Computed values

Within GGA-PBEsol, Li₅PS₄Cl₂ (space group Amm2) (-3% uniaxial strain parallel to [010]) is found to have an atomic volume of 17.8 A^3/atom.

CuAg₃Hg₂Si₂S₈ (space group P1) (at 0.5 GPa) was studied in BEEF-vdW, where its electron effective mass m* equals 0.18 m_e.

Within r2SCAN+rVV10, Zr2Hf2PtSe10 (space group P3m1) (-0.75% uniaxial strain along [11-20]) is found to have a lattice constant a of 3.754 Å, a lattice constant c of 30.34 Å, a density of 6.866 g/cm3, an average nearest-neighbour interatomic distance of 2.642 Å, a minimum first-shell distance around Se of 2.518 Å and a distance from selenium to the furthest atom in its first coordination sphere of 2.690 Å.

Within PET-OMat-S (machine-learned potential), HfTe (space group I41md) is found to have an atomic volume of 23.6 A^3/atom.

Within PET-OMat-S (machine-learned potential), RuRe₃ (space group P2₁/m) is found to have a shear modulus (VRH average) of 143.4 GPa, an aggregate Young's modulus Y (VRH) of 374.5 GPa, a Poisson's ratio ν_H in the Hill approximation of 0.306, a longitudinal wave velocity of the polycrystalline aggregate of 5.264 km s⁻¹, a polycrystalline transverse sound velocity of 2.783 km s⁻¹ and a Debye characteristic temperature from elastic data of 377.3 K.

Within MS0, MgAgAlSe₃ (space group Cm) (-2% uniaxial strain parallel to [010]) is found to have a calculated smallest direct gap of 1.486 eV.

Within GGA-PBEsol, TiTaCr₂N₄ (space group Pmm2) (at 4.5 GPa) (remark: doubtful) is found to have a reflectivity at 589 nm of 53.99 %, an optical constant n at 589 nm of 2.790 and an optical constant n at 193 nm of 2.384.

α-oxygen (space group C2/m) (at 1.5 GPa) was studied in r2SCAN+D3(BJ) (remark: doubtful), where its hole effective mass (harmonic mean over directions) equals 4.001 m_e.

Pd₃Co₃Ni (space group I4mm) was studied in MACE-MPA-0 (machine-learned potential), where its shear modulus (VRH average) equals 79.11 GPa, its aggregate Young's modulus Y (VRH) equals 207.3 GPa, its Poisson's ratio ν_H in the Hill approximation equals 0.310, its longitudinal wave velocity of the polycrystalline aggregate equals 5.326 km s⁻¹, its polycrystalline transverse sound velocity equals 2.795 km s⁻¹ and its Debye characteristic temperature from elastic data equals 395.8 K.

Within PBEsol+DMFT, SnV₄CGe₄ (space group I-4m2) (same cell size and shape as SnSi₄CGe₄) is found to have a largest long-lived d-shell local moment in the paramagnetic state of 2.411 μ_B and a max. instantaneous d moment of 2.846 μ_B.

In4GaSb4As (space group I-4m2) was studied in r²SCAN (remark: without LO-TO splitting), where its highest-frequency Γ mode without LO–TO splitting equals 206 cm-1.

Within HSE12s, ScAu₂Zn (space group Fm-3m) is found to have an atomic volume of 17.6 A^3/atom.

SnPt₄S₇Se₃ (space group P3m1) (at 1.5 GPa) was studied in r2SCAN+D3(BJ), where its calculated bandgap equals 0.00 eV.

ZrVS₃Se (space group Pm) was studied in DFT-LDA (remark: doubtful: it includes the strain energy of another functional's geometry), where its formation energy from the elements equals -1.18 eV atom⁻¹.

Within revTPSS, HfNb₂WC₃ (space group R3m) (at 3 GPa) is found to have a calculated bandgap of 0.00 eV.

Within PET-OMat-S (machine-learned potential), Zr₅Al₂Si₃ (space group R-3m) is found to have an atomic volume of 20.8 A^3/atom.

Nb₃V₃Fe₂ (space group C2/m) was studied in PET-OMat-S (machine-learned potential), where its formation energy from the elements equals 0.02 eV atom⁻¹.

Within r²SCAN, Ni8Al (space group I4/mmm) is found to have a net magnetic moment μ of 0.46 Bohr magnetons per atom.

Within HSE, SnSc2Se2Te2 (space group P1) is found to have a total energy with respect to the Imm2-ordered phase of 9.170 meV per atom.

Within r²SCAN, Ti₄NbCu₃ (space group P4/mmm) is found to have a formation energy from the elements of -0.04 eV atom⁻¹.

CaGa₂Se₂Te₂ (space group Cccm) was studied in r²SCAN, where its calculated bandgap equals 1.28 eV.

In experiments on Cl (Cmce), the volume is 27.53 Å³/atom (22 K, diffraction). Within PET-MAD-S 1.6+D3(BJ) (machine-learned potential), chlorine (space group Cmce) is found to have an atomic volume of 26.6 A^3/atom.

In experiments on NbS (P-6m2), the volume is 15.55 Å³/atom (diffraction). niobium monosulfide (space group Fm-3m) was studied in MS-PBEl, where its atomic volume equals 15.9 A^3/atom.

NiRuF6 (space group P312) (-2% uniaxial strain along [1-100]) was studied in GGA-PBEsol, where its net magnetic moment μ equals 0.50 Bohr magnetons per atom.